Calculated properties

- a-InGaZnO4, Ga atom (bonded to 4 O at 1.79 to 1.86 Å), pristine, quenched model 8: r2SCAN with semicore states (remark: such values missed their lab check; a learned potential made the glass) C_Q(⁷¹Ga) -13.6 MHz
- OH-covered amorphous HfO2 (6.7 nm⁻²) at a HF coverage of 0.8 nm⁻², surface area of 1.20 nm² per cell: RPBE//r2SCAN+rVV10 (remark: a rebuilt layer, which a real surface needn't reach; one patch of a glass that a learned potential made) modification-induced vacuum level shift, measured against the potential deep inside the slab -0.15 eV
- OH-covered a-SiO2 with 4.1 OH nm⁻², reaction O-SiCl3* + H2O → O-SiCl2(OH)* + HCl (co-reactant's ligand exchange; following O-H* + SiCl4 → O-SiCl3* + HCl; the grafted Si is bonded to one O of the surface), A = 1.45 nm² per surface cell: transition-state theory on ωB97M-V//r2SCAN+rVV10 (remark: r2SCAN+rVV10 missed its lab check on barriers; a higher saddle may lie on the way; one patch of a glass that a learned potential made) log10 of the gas-surface reaction rate in s⁻¹ per free site at a reactant gas pressure of 1 Torr and 100 °C -3.6, log10 of the gas-surface reaction rate in s⁻¹ per free site at a reactant gas pressure of 1 Torr and 200 °C -2.7, log10 of the gas-surface reaction rate in s⁻¹ per free site at a reactant gas pressure of 1 Torr and 300 °C -2.1, log10 of the gas-surface reaction rate in s⁻¹ per free site at a reactant gas pressure of 1 Torr and 400 °C -1.7, log10 of the rate constant in s⁻¹ from the adsorbed state at 100 °C 0.0, log10 of the rate constant in s⁻¹ from the adsorbed state at 200 °C 2.1
- substitutional Si on the Cu sublattice at the Σ5 (310)/[001] STGB in θ-CuAl2, solute coverage of one atom per 0.91 nm²: RPBE (remark: not checked against measurements) change in Griffith work of interfacial separation per solute atom (Rice-Wang, negative if embrittling), solute at the energetically preferred site on either fracture surface -0.75 eV
- NTi (Fm-3m), free-standing (100) slab, 0.64 nm thick,, 3 ML thick: DFT-r2SCAN (remark: this method missed its lab check on elements' work functions) Φ 2.79 eV
- amorphous oxide of In and Ga in the atomic ratio 3:1, In atom (with a share of the trapped electrons; neighbours O at 2.07, 2.09 and 2.20 Å; nearest metal In at 2.71 Å; 3.1 Å from the defect) at an O vacancy holding one H (charge -1; as H on metal; the missing O was bonded to 3 In and 1 Ga; nearest metals In at 2.0 Å, Ga at 2.1 Å, In at 2.5 Å, In at 3.3 Å and In at 3.6 Å): LAK on r2SCAN geometries (remark: such values missed their lab check, which had only other elements; a learned potential made the glass; it may ionize in a larger cell; metals trap two of the electrons, and in HSE06 such forms are almost never as stable as charge +1; includes a lasting rearrangement of the glass) nuclear quadrupole interaction constant C_Q(¹¹⁵In) 287 MHz, EFG tensor asymmetry 0.33
- electron-impact cracking of ZrOF gas to ZrO⁺ + F + 2e⁻: PBE0-D3(BJ)//ωB97X-D3(BJ) (remark: not checked against measurements) minimum energy thermochemically required for the reaction at 0 K 12.98 eV
- polar orthorhombic (Pca21) HfO2 with C on 6.25% of the cation sites, stress-free, one quasi-random Hf30C2O64 cell: DFT-PBEsol (remark: not checked against measurements) lattice constant a 5.223 angstrom, lattice constant b 5.030 angstrom, c-axis lattice parameter 5.044 angstrom
- beta-Ga2O3 (C2/m), N on O's site, on the O site with 3 Ga neighbours at a mean 1.91 Å, net spin 0 μB at charge +3 and 1 μB at charge +2, in a metastable form at charge +3: HISS (remark: one charge is never the lowest (negative U); a lower electronic state was found; this method missed its lab check) ε(3+/2+) − Ev 1.18 eV, Ec − ε(3+/2+) 4.21 eV
- bare Si(100) p(2×2) surface with tilted dimers, C atom (in C2H5; bonded to 3 H and C) of reacted AlEt3 (split into C4H10Al (on Si) and C2H5 (on Si)), 0.85 nm⁻² coverage: PBEsol ΔSCF on r2SCAN+rVV10 geometries (remark: not checked against measurements; other products may be lower) ΔBE(C 1s) vs. C bonded to 3 H and C in AlEt3(g) -0.86 eV
- the transition state of the gas-phase ligand exchange MoO2Cl2 + SiH(CH3)3 → MoH(O)2Cl + SiCl(CH3)3, singlet path: ωB97X-D3(BJ) r(Si–Cl) for the bond being formed 2.47 angstrom, Mayer bond order of the developing silicon–chlorine bond 0.49
- W (Im-3m), F interstitial (F_i), energetically preferred site, F with 4 neighboring W: DFT-r2SCAN shortest F-W interatomic distance 2.02 angstrom, separation of the fluorine atom from the closest ideal F-neighboring tungsten lattice site 1.77 angstrom
- electron-impact cracking of SeHCl gas to SeCl⁺ + H + 2e⁻: ωB97M-V//ωB97X-D3(BJ) (remark: not checked against measurements) minimum energy thermochemically required for the reaction at 0 K 12.30 eV
- dissociation step *CHCCC → *CHC + *C2 on the (0001) facet of Ru: harmonic transition-state theory on RPBE//rev-vdW-DF2 log10(kf/s⁻¹) at 200 °C -0.4, log10(kf/s⁻¹) at 300 °C 1.9, log10(kf/s⁻¹) at 400 °C 3.5, log10 of the reverse reaction rate per site in s⁻¹ at unit coverages and 300 °C 0.2
- (10-10) surface of AlN with one NH2 group bound to each outermost aluminum atom and one hydrogen atom to each outermost nitrogen atom, N atom (in C3H9AlNO; bonded to 2 H and Al; accepting an H bond from N, donating an H bond to N) of the adsorbed product of the step N-AlMe(OiPr)* + NH3 → N-Al(NH2)(OiPr)* + CH4 (earlier: AlMe2(OiPr) monomer binds at N-H and loses Me as CH4), 1.08 nm⁻² coverage: HSE06 ΔSCF on r2SCAN+rVV10 geometries (remark: its lab check passed, but had no case like this; the product may have lower forms) binding energy Eb of the nitrogen 1s level with respect to the vacuum level of the surface without adsorbates (calibrated to one measured line) 401.85 eV, N 1s binding energy shift relative to the substrate peak 0.92 eV
- HfO2 on (110) GaAs, Ga atom (bonded to 4 As at 2.44 to 2.46 Å; 7.1 Å into the GaAs from the interface) in a stack: r2SCAN ΔSCF on HSE06 geometries (remark: atoms' shifts narrowly missed their lab check; one small model of the interface) Ga 2p XPS peak shift toward higher binding energy from the average position inside the GaAs 0.01 eV
- planar-constrained hexagonal h-AlN with 25% of the cations replaced by Zn and 25% by Hf, zero pressure, one Al24Zn12Hf12N48 SQS: r2SCAN+rVV10 average volume per cation 22.57 Å³, lattice parameter ratio c/a 1.273
- a-In2O3, O atom (bonded to 3 In at 2.05 to 2.08 Å), pristine, quenched model 2: LAK on r2SCAN geometries (remark: such values missed their lab check; a learned potential made the glass) C_Q(¹⁷O) 4.39 MHz
- gas-phase reaction CH3CH2SH + SiH(NH2)3 → H2 + Si(NH2)3(SCH2CH3), second reactant: a molecular model of a hydride on nitride; surface modeled: silicon nitride: ωB97X-D3(BJ) H-H distance (new bond in the first product) 0.76 Å, H-H Mayer bond order (new bond in the first product) 1.00, Si-S bond length in the second product (bond formed by the reaction) 2.13 angstrom, Mayer's bond order for the new silicon-sulfur bond in the second-listed product 1.13, net charge on Si in the second product from Hirshfeld population analysis 0.41 e
- bare Cu(111), reaction Ru(tmm)(CO)3 → Ru(CO)3* + tmm* (Ru(tmm)(CO)3 = tricarbonyl(trimethylenemethane)ruthenium) at a full inhibitor layer of 1-hexyne (bound by BuCCH → C6H9* + ½ H2; 6.1 per nm²), 1.48 nm² cell, gas at 10 Pa: transition-state theory on optB88-vdW//r2SCAN+rVV10 (remark: not checked against measurements; from a constrained structure, not a true saddle; the inhibitors move aside, over an unknown barrier; with estimated vibrations) log10 of the rate constant from the adsorbed state in s⁻¹ at 250 °C -30.1
- H2 adsorbed on Mo(110) with a precoverage of 1.7 (CH3)3CN nm⁻², in-plane cell area 1.75 nm²: optB88-vdW//rev-vdW-DF2 (remark: the same calculation in rev-vdW-DF2 missed its lab check on clean surfaces; it may split as it lands; the clean surface's cell may differ in width) coverage-induced change in adsorption energy from the clean surface (positive if weaker) 0.01 eV
- gaseous CrI2, name: chromium diiodide: binary-encounter-Bethe (BEB) theory on Hartree-Fock orbitals with an ωB97M-V threshold (remark: not checked against measurements; its ionization threshold is unsure; Hartree-Fock's electronic state may differ from DFT's) total electron-impact ionization cross section at 70 eV 13.6 Å², total electron-impact ionization cross section at 100 eV 12.5 Å², total electron-impact ionization cross section at 200 eV 9.30 Å², total electron-impact ionization cross section at 500 eV 5.27 Å², total electron-impact ionization cross section at 1000 eV 3.16 Å²
- am-Al2O3 with a surface OH concentration of 7.2 per nm², I atom (in a molecule with no bond to the surface; accepting 2 H bonds from O) of intact adsorbed SiH2I2, 0.90 nm⁻² coverage: PBEsol ΔSCF on r2SCAN+rVV10 geometries (remark: its lab check passed, but had no case like this; one small patch, and a learned potential made the glass; the surface is metastable, as it has a lower form; partly dissociated, with a bond stretched by over 18%; a bond of the surface opens) binding energy Eb of the iodine 3d5/2 level with respect to the vacuum level of the surface without adsorbates (calibrated to one measured line) 623.76 eV
- NTa2 (P-31m): DFT-r2SCAN ΔHf -1.03 eV/atom [measured: formation enthalpy -270.7 kJ/mol (298.15 K, combustion bomb calorimetry)]
- GaN (P63mc), threading edge (a-type) dislocation, Burgers vector 1/3⟨11-20⟩, line along [0001], glide plane (1-100), core structure: 8 ring, dipole array with cores 18 Å apart: DFT-r2SCAN (remark: this method missed its lab check) core energy relative to the lowest-energy core structure in r2SCAN 0.115 eV/Å
- amorphous oxide of In and Zn in the atomic ratio 1:5, Zn atom (bonded to 4 O; 3.19 Å from the defect) at an O vacancy (charge 0; the missing O was bonded to 4 Zn; nearest metals Zn at 1.5 Å, Zn at 1.8 Å, Zn at 2.0 Å, Zn at 2.4 Å and Zn at 3.2 Å): LAK on r2SCAN geometries (remark: such values missed their lab check; a learned potential made the glass) ⁶⁷Zn NMR quadrupolar coupling parameter C_Q 15.0 MHz
- strained SiO2 etching by HF2⁻(aq) (ring cluster SiF2O(SiH2O)2, Si-O bond broken at SiF2-O), microsolvated by 3 extra waters, 1 mol/L etchant, associative route: ωB97M-V/C-PCM//B3LYP-D4 (remark: this method missed its lab check) ΔG(INT3, adduct) vs. separated reactants at 25 °C 9.3 kJ mol⁻¹, ΔG(separated reactants → TS4) at 25 °C (H transfer with Si–O bond breaking) 11.2 kJ mol⁻¹, relative free energy of the product complex (PC) at 25 °C, with the sum of the isolated reactants set to zero -31.6 kJ mol⁻¹
- amorphous Si2N2O functionalized with NH2 at 1.7/nm², OH at 3.4/nm² and NH at 3.4/nm², MoCl5 adsorbed, A = 1.18 nm² per cell: rev-vdW-DF2//r2SCAN+rVV10 (remark: not checked against measurements; includes a surface proton's move; one patch of a glass that a learned potential made; the slab has a lower form) molecular adsorption energy, E(surface + molecule) − E(surface) − E(molecule) -1.26 eV
- the gas-phase ligand exchange Cu(iPr-amd) + SiH3N(CH3)2 → Cu(N(CH3)2) + SiH3N(C(CH3)(NCH(CH3)2))(CH(CH3)2), iPr-amd: N,N'-diisopropylacetamidinate: r2SCAN-D4//ωB97X-D3(BJ) (remark: not checked against measurements) 298 K reaction enthalpy 74.6 kJ mol⁻¹
- gaseous GeS, name: germanium monosulfide: ωB97M-V//ωB97X-D3(BJ) Ge 4p character of the excess-electron orbital in the relaxed anion 76 %, S 3p character of the excess-electron orbital in the relaxed anion 21 %, r_rms of the extra electron's orbital in the relaxed anion 2.2 angstrom
- the reaction W(CH3NCH2)(N(CH3)2)* → W(N(CH3)2)* + CH3NCH2* on Si-terminated tetragonal WSi2(112): harmonic transition-state theory on r2SCAN+rVV10//rev-vdW-DF2 (remark: the same calculation in rev-vdW-DF2 missed its lab check on barriers; the surface itself rearranges; a much lower path may exist; an earlier saddle may be higher) log10 of the reverse reaction rate per site in s⁻¹ at unit coverages and 300 °C 6.3
- the gas-phase dissociative electron attachment e⁻ + AlMe2(hfac) → AlMe2⁻ + hfac, hfac: hexafluoroacetylacetonato: r2SCAN-D4//ωB97X-D3(BJ) (remark: not checked against measurements) minimum energy thermochemically required for the reaction at 0 K 5.16 eV